Computed values

Calculations on Rb2ScAgCl6 (space group P4/mmm) with PET-OMat-S (machine-learned potential) yield a bulk modulus of 21 GPa.

With PBE, we obtain for HfO2 (space group P42/nmc) a bulk modulus of 180 GPa. Experimentally, HfO2 (PbCl2 type, Pnma) has a bulk modulus of 340 GPa.

With PBEsol, we obtain for NbRu (space group P4/mmm) a bulk modulus of 257 GPa.

Calculations on CoCl2 (space group P-3m1) (lattice parameters set to CoBr2 values) with rev-vdW-DF2 yield a bulk modulus of 7 GPa. As measured, unstrained CoCl2 (R-3m) has a bulk modulus of 22.9 GPa.

With rigid-ion Morse (force field), we obtain for ScAlO3 (space group Pm-3m) a bulk modulus of 186 GPa. As measured, ScAlO3 (orthorhombic perovskite, Pnma) has a bulk modulus of 218 GPa (298 K).

Calculations on LiAgIn2Te4 (space group I-4) with PET-OMAD-S (machine-learned potential) yield a bulk modulus of 33 GPa.

With MACE-MPA-0 (machine-learned potential), we obtain for cubic antiperovskite Sr3SnO a bulk modulus of 46 GPa.

Calculations on Ni (space group Fm-3m) with PBE yield a bulk modulus of 202 GPa. In experiments on it, the bulk modulus is 186 GPa (300 K).

With MACE-MPA-0 (machine-learned potential), we obtain for ordered In0.75Al0.25N (space group R-3m) a bulk modulus of 190 GPa.

With PET-OMat-S (machine-learned potential), we obtain for ordered GaP0.2As0.2Sb0.6 (space group R3m) a bulk modulus of 51 GPa.

With PET-OMAD-S (machine-learned potential), we obtain for Ga3In3As2Sb4 (space group Cm) a bulk modulus of 47 GPa.

With PET-OMat-S (machine-learned potential), we obtain for HgGa2S4 (space group I-4) (lattice parameters set to HgGa2Se4 values) a bulk modulus of 22 GPa. Experimentally, HgGa2S4 (defect chalcopyrite, I-4) has a bulk modulus of 48.1 GPa (powder, high-pressure experiment).

With SevenNet-l3i5+D3(BJ) (machine-learned potential), we obtain for MgHgZnTe3 (space group C222) a bulk modulus of 41 GPa.

With PBE, we obtain for CeB6 (space group Pm-3m) a bulk modulus of 171 GPa. Experimentally, CeB6 (Pm-3m) has a bulk modulus of 168 GPa (CsCl-type).

With r²SCAN+rVV10, we obtain for AuInO2 (space group R-3m) a bulk modulus of 145 GPa.

Calculations on simple cubic Sn with PET-OMat-S (machine-learned potential) yield a bulk modulus of 47 GPa. When Sn (β, I41/amd) is measured, the bulk modulus is 55.081 GPa (isothermal).

Calculations on Sc2AlN3 (space group R3) with PET-OMat-S+D3(BJ) (machine-learned potential) yield a bulk modulus of 151 GPa.

With r2SCAN, we obtain for layered LiCoO2 (space group R-3m) a bulk modulus of 164 GPa. Experiment gives LiCoO2 (R-3m) a bulk modulus of 149 GPa.

Calculations on CdO (space group Fm-3m) with LDA yield a bulk modulus of 163 GPa. In the lab, it shows a bulk modulus of 150 GPa (powder, high-pressure X-ray diffraction).

With PET-MAD-S 1.6 (machine-learned potential), we obtain for TaSiC2 (space group P3m1) a bulk modulus of 210 GPa.

With PBEsol, we obtain for wurtzite GaAs (space group P63mc) a bulk modulus of 69 GPa. In experiments on GaAs (zincblende, F-43m), the bulk modulus is 74.8 GPa.

Calculations on ordered YSc0.5Al0.5N2 (space group R-3m) with PET-OMAD-S (machine-learned potential) yield a bulk modulus of 184 GPa.

Calculations on AlInN2 (space group P3m1) (on the lattice of AlGaN2) with PBEsol yield a bulk modulus of 308 GPa.

With PET-OMat-S (machine-learned potential), we obtain for Fe2PtPd3Ni2 (space group Amm2) a bulk modulus of 151 GPa.

Calculations on Ni3Ag2CuSn2 (space group Pmm2) with MACE-MPA-0 (machine-learned potential) (remark: doubtful: it relaxed to a cell whose proportions differ from the given one's by over 8%) yield a bulk modulus of 104 GPa.

With MACE-MPA-0 (machine-learned potential), we obtain for Ba2OsAlS6 (space group Fm-3m) a bulk modulus of 73 GPa.

With SevenNet-l3i5 (machine-learned potential), we obtain for NaLi2F3 (space group Immm) a bulk modulus of 54 GPa.

Calculations on Cs2TaNbO6 (space group Fm-3m) with PBE yield a bulk modulus of 170 GPa.

Calculations on Ti2AlN MAX phase with PBE yield a bulk modulus of 156 GPa. Experimentally, it has a bulk modulus of 169 GPa (powder, synchrotron X-ray diffraction in a diamond anvil cell to about 50 GPa).

Calculations on Au2In2Bi (space group P3m1) with PET-OMat-S (machine-learned potential) yield a bulk modulus of 47 GPa.

With r2SCAN, we obtain for CrHfN2 (space group P4/mmm) a bulk modulus of 249 GPa.

With PBEsol, we obtain for trigonal Se (space group P3221) (remark: doubtful: it relaxed to a cell whose proportions differ from the given one's by over 8%) a bulk modulus of 29 GPa. Experiment gives it a bulk modulus of 8.3 GPa (298 K).